Simulation summary

[GGA-PBEsol] triclinic C4Ge5Si7 (No. 1), neutral Ge-site vacancy (site 4 of 5), 32-atom simulation cell, with respect to the elemental phases (remark: doubtful: a label or description may not fit the structure that was computed): ΔEf = -0.3 eV
[optB88-vdW] YScRuAg (P4mm), (110) surface, 11.7 Å film (remark: doubtful: it includes the strain energy of another functional's geometry): surface energy = 1.5 J m⁻²
[HSE] MgHg2STe2 (Cm): theoretical max. energy gap near EF = 0.851 eV, theoretical energy gap between occupied and unoccupied states = 0.851 eV
[r²SCAN+SOC] Ti2CSb (P63/mmc), (10-10) surface, 8.3 Å film: E_vac − EF = 3.4 eV
[PET-OMat-S (machine-learned potential)] Ta8Pt (I4/mmm): K0 = 200 GPa
[optB88-vdW] tetragonal CuPd9Zn2 (No. 123), substitutional Al on the Zn site, 1 of 8 replaced (remark: doubtful: it includes the strain energy of another functional's geometry): energy of substitution = -1.1 eV
[GGA-PBEsol] Gd2SiO5 (P21/c), Al substituting for Si, 1 in 4: net spin magnetisation per cell = 55 μ_B, highest spin magnetic moment among all atomic sites = 6.864 μ_B
[DD-RSH-CAM] monoclinic AlO4W (No. 12), substitutional P on the O site (site 1 of 3), P doping level: 4.17% (remark: doubtful: the result may owe much to the strain of another method's geometry): theoretical max. energy gap near EF = 1.560 eV, theoretical energy gap between occupied and unoccupied states = 1.560 eV
[DFT-LDA] tetragonal Al4IrNi2Rh(1 1 0) surface (No. 123), d_slab = 8.3 Å (remark: doubtful: it includes the strain energy of another functional's geometry): surface energy = 2.2 J m⁻²
[SCAN] hexagonal Cu3MgNi2 (No. 191): N(E) within ~0.4 eV of EF = 0.713 states/eV per atom
[HSE] orthorhombic CdCsPbRb (No. 40): ΔEf = -0.2 eV per atom
[r²SCAN] orthorhombic Co4Ni3(1 0 0) surface (No. 71), d_slab = 6.1 Å: mean distance to the closest neighbouring atom = 2.352 Å, slab thickness between the outermost nuclei = 4.675 Å, shortest interatomic distance d_min = 2.295 Å
[HSE] ilmenite-type NiO3Ti, substitutional Al on the Ti site, 1 of 8 replaced (remark: not the ground state; doubtful: it includes the strain energy of another functional's geometry): energy of substitution = 3.6 eV
[PBEsol+SOC] delafossite AgInO2 (R-3m), Re substituting for Ag, 1 in 7 (remark: doubtful: the moment doesn't fit the electron count, so bands are partly filled on this k-mesh): net spin magnetisation per cell = 3.371 μ_B, highest spin magnetic moment among all atomic sites = 2.703 μ_B, maximum absolute local orbital moment = 0.276 μ_B
[HSE] 1T-Se2Ti (No. 164), substitutional Ca on the Ti site, 1 of 9 replaced: N(E) within ~0.4 eV of EF = 0.222 states/eV per atom
[GGA-PBEsol] Ba2Ca2SbBiS (I4mm): elastic stiffness constant C33 = 79.13 GPa, elastic stiffness constant C44 = 15.44 GPa, polycrystalline Poisson's ratio ν (Hill average) = 0.232, longitudinal sound velocity vl (polycrystalline) = 3.735 km/s, vt (polycrystal) = 2.205 km/s, Debye temperature from elastic constants = 223.2 K
[OFR2] hexagonal In2Pt3 (No. 194) (remark: doubtful): N(E) within ~0.4 eV of EF = 0.225 states/eV per atom
[HSE] cubic NbTiV4 (No. 216), neutral vanadium antisite on the Ti site, calculated in a cell of 24 atoms: N(E) within ~0.4 eV of EF = 1.348 states/eV per atom
[GGA-PBEsol] C15 ErPt2 (remark: not the ground state): lattice parameter a = 7.581 Å; vs experimental value: a = 7.575 Å (diffraction)
[DFT-LDA] TaMoNiAl (F-43m), (110) surface, 8.7 Å film: N(E) within ~0.2 eV of EF = 0.794 states/eV per atom
[PET-OMAD-S (machine-learned potential)] Ti6Bi2N (P-3m1): K0 = 111 GPa
[HISS] orthorhombic GeSSeSn(1 0 0) surface (No. 59), d_slab = 4.0 Å: ionization energy = 5.4 eV
[r²SCAN] L11 PdAg (R-3m): lattice parameter a = 2.824 Å, c lattice constant = 13.85 Å
[GGA-PBEsol] trigonal Al2CuNi2 (No. 156): ΔEf = -0.3 eV per atom